Calculated properties

compound & space group & system & experiment & method & remark & result \\
\hline
orthorhombic perovskite NdO3Sc(100) & - & 5.7 Å film & - & PBEsol & - & largest on-site spin moment 2.841 μB \\
La2O9SiTi2 & C2/m & In on the Ti site (site 1 of 2), 1 in 4 & - & PBEsol & - & largest on-site spin moment 0.104 μB \\
UGa3 & Pm-3m & Cd substituting for Ga, 1 in 24 & - & rVV10 & doubtful: the result may have an error that comes from the set-up or the analysis & largest on-site spin moment 2.119 μB \\
OSeU & P4/nmm & - & ordered moment 2.2 μB (for U, 4.2 K) & PBEsol+SOC & - & largest on-site spin moment 1.551 μB; maximum on-site orbital magnetic moment (absolute value) 1.961 μB \\
CuGdGe(11-20) & P63/mmc & 4.2 Å film & - & r²SCAN & - & largest on-site spin moment 7.064 μB \\
Cr2O3 & Immm & (010) surface, 3.9 Å film & - & PBEsol+U & not the ground state & largest on-site spin moment 2.997 μB \\
CoCu2O5Si & C2/m & - & - & AM05+U & - & largest on-site spin moment 2.710 μB \\
HfMn2O6Sn & R3 & - & - & rev-vdW-DF2+U & - & largest on-site spin moment 4.625 μB \\
ClCrS & P3m1 & isolated sheet, 1 layer & - & LDA & - & largest on-site spin moment 2.710 μB; magnetocrystalline anisotropy energy (positive for an easy axis) 0.025 meV per atom; areal magnetocrystalline anisotropy energy density of the film (easy axis positive) 0.127 mJ/m²; orbital magnetic moment of the most magnetic element -0.013 μB \\
Ce2NiGa10 & I4/mmm & neutral Ga vacancy (site 2 of 4), 26-atom cell & - & BEEF-vdW & - & largest on-site spin moment 0.912 μB \\
Sn2V & - & (0001)-oriented slab, about 7 Å thick, with Pb for the outermost Sn & - & LDA & - & largest on-site spin moment 2.033 μB \\
M'-type DyO4Ta(010) & - & 5.4 Å film & - & EV93 & not the ground state & largest on-site spin moment 4.831 μB \\
Cl2Cs & I4/mmm & neutral interstitial H atom, 30-atom cell & - & r²SCAN & doubtful & largest on-site spin moment 0.891 μB \\
O7Sc2V2(010) & C2/m & 8.9 Å film & - & HISS & - & largest on-site spin moment 0.803 μB \\
CuO7P2Zn & C2/c & - & - & BEEF-vdW & - & largest on-site spin moment 0.658 μB \\
β-Lu2O7Si2 & - & Hf on the Lu site, 1 in 6 & - & vdW-DF-cx & doubtful: differences from other cells or methods may come from unequal k-meshes, smearings or other settings & largest on-site spin moment 0.501 μB \\
Ca2CoO6Te & P21/c & - & ordered moment 2.37 μB (for Co, at 2.2 K, by neutron diffraction, on a powder) & WC & - & largest on-site spin moment 2.502 μB \\
Cl4F2K2Ru & C2/m & - & - & PBEsol & - & largest on-site spin moment 1.198 μB \\
Mo3Ni2O8 & P63mc & Nb on the Mo site, 1 in 6 & - & PBEsol+SOC & - & largest on-site spin moment 1.438 μB; maximum on-site orbital magnetic moment (absolute value) 0.270 μB \\
Ba2ScSbO6 & Fm-3m & Ge substituting for Sb, 1 in 4 & - & HLE16 & - & largest on-site spin moment 0.133 μB \\
Ta2VO6 & P42/mnm & - & - & r2SCAN+rVV10 & not the ground state & largest on-site spin moment 2.192 μB \\
F6LiRbRu & P312 & - & - & HSE06 & - & largest on-site spin moment 1.220 μB \\
PuCl3 & P63/m & (0001) surface, 10.4 Å film & - & LDA+U+SOC & - & largest on-site spin moment 4.616 μB; maximum on-site orbital magnetic moment (absolute value) 4.189 μB \\
Co6Pd & I4/mmm & (100) surface, 5.1 Å film & - & r2SCAN+rVV10 & - & largest on-site spin moment 2.115 μB \\
HfO6V2(110) & C2/m & 6.5 Å film & - & r²SCAN & - & largest on-site spin moment 0.862 μB \\
Li2MgCoF6 & R3 & - & - & mBEEF & - & largest on-site spin moment 2.740 μB \\
VAlO3 & P21/m & (010) surface, 12.2 Å film & - & r²SCAN & not the ground state & largest on-site spin moment 1.657 μB \\
Cs4CdNi3F12 & R-3m & - & - & r2SCAN+rVV10 & - & largest on-site spin moment 1.747 μB \\
C2MgMnO6 & R-3 & - & - & LDA & - & largest on-site spin moment 4.557 μB \\
Na2HSI & P21/m & P substituting for S, 1 in 8 & - & PBEsol & doubtful: differences from other cells or methods may come from unequal k-meshes, smearings or other settings & largest on-site spin moment 0.113 μB \\
L12-ordered CrPt3(311) & - & 5.8 Å film & - & PBEsol & doubtful: the result may have an error that comes from the set-up or the analysis & largest on-site spin moment 2.888 μB \\
Ge2NO15Si2U4 & P1 & - & - & PBEsol & - & largest on-site spin moment 1.548 μB \\